Simulation summary

Formula  Symmetry  experimental value  Theory  Remark  Cell volume per atom [Å^3/atom]
Ba3NiSb2O9  P63mc  volume = 14.15 Å³/atom (diffraction)  HSEsol  -  13.5
alpha-MnMoO4  C2/m  volume = 14.23 Å³/atom (diffraction)  PBE+D3  D3 may have made this false  14.0
B2 Fe2 O5  No. 2  -  BEEF-vdW  -  10.5
B1 Ni2  No. 140  volume = 8.82 Å³/atom (diffraction)  rev-vdW-DF2  -  8.7
NbN  Fm-3m  volume = 10.52 Å³/atom (diffraction)  vdW-DF2  -  11.6
Ni3B  Pnma  volume = 9.48 Å³/atom (293 K, diffraction)  MACE-MPA-0 (a learned potential that was trained on PBE), at its own relaxed structure and not DFT's  -  9.4
Br1 Cd1 Hg1 S1  No. 65  -  vdW-DF3-opt2  -  27.1
K1 P3 Si2  No. 15  volume = 22.44 Å³/atom (296 K, diffraction)  r²SCAN  -  22.6
β-Ti₃Au  No. 223  volume = 16.54 Å³/atom (diffraction)  RPBE  -  17.1
C15 CaAl2  Fd-3m  volume = 21.49 Å³/atom (diffraction)  r²SCAN  -  21.1
kotoite (Mg₃(BO₃)₂)  -  volume = 9.29 Å³/atom (diffraction)  r²SCAN  -  9.3
PdCrO₂ delafossite  -  -  vdW-DF-cx  -  10.9
KNbO3  Pm-3m  KNbO3 (P4mm): volume = 12.98 Å³/atom (diffraction)  r²SCAN  -  12.8